First-principles data

* Ti2Ag (I4/mmm), on the lattice of Zr2Ag: r2SCAN (remark: without LO-TO splitting) maximum zone-center phonon frequency (no LO-TO splitting) 225 cm⁻¹
* ZrTi2N3 (P-3m1): PET-MAD-S 1.6 (machine-learned potential) average volume per atom 10.4 Å³ per atom
* Ga2PSb (P-4m2), (001) biaxial strain, ε = -2.4%: PBE average volume per atom 24.4 Å³ per atom
* Mg3HgO4 (Cmmm): MACE-MPA-0 (machine-learned potential) Voigt–Reuss–Hill shear modulus 50.70 GPa, polycrystalline Young's modulus (Hill) 135.1 GPa
* RbC8 (P6/mmm): PBEsol lattice parameter along the a axis 4.962 Å, lattice constant c 5.608 Å, volumetric mass density 2.521 g cm⁻³, average nearest-neighbour interatomic distance 1.623 Å
* hexagonal WC (P-6m2), -1% biaxial strain in the (0001) plane: PBEsol average volume per atom 10.1 Å³ per atom; vs observed: unstrained WC (P-6m2): volume 10.38 Å³/atom (300 K, diffraction)
* PtCu (I41/amd): MACE-MPA-0 (machine-learned potential) heat of formation -0.12 eV/atom
* ZrNb5N6 (Cmmm), under 6 GPa pressure: r2SCAN average volume per atom 10.8 Å³ per atom
* NbSSe (R3m), in the unit cell of MoSSe: r2SCAN+rVV10 density of states within about 0.2 eV of the Fermi energy 0.783 states/eV per atom, ⟨v_F⟩ 2.698 10⁵ m/s
* rocksalt BaSe (Fm-3m), (001) biaxial strain, ε = +1.6%: GW (G0W0 from PBE) computed band gap E_g 3.22 eV; vs observed: unstrained BaSe (Fm-3m): band gap 3.58 eV
* Mn3Sn (I4/mmm), +3.6% biaxial strain in the (001) plane: PBE magnetic moment per atom 0.21 Bohr magnetons per atom
* Hf6Co15Ni8 (Fm-3m): PBE computed E_CBM − E_VBM over the mesh k-points only (may exceed the true E_g, taken as 0 if below 0.1 eV) 0.00 eV
* ScInGa2O6 (R3): PBE computed minimum vertical band gap 3.314 eV
* Re2AgGa (P4/mmm): PBEsol density of states within about 0.2 eV of the Fermi energy 0.843 states/eV per atom, ⟨v_F⟩ 4.474 10⁵ m/s
* Be12Ni (I4/mmm): PBE average volume per atom 8.2 Å³ per atom
* B2 MgLi (Pm-3m): PET-OMAD-S (machine-learned potential) incompressibility 25 GPa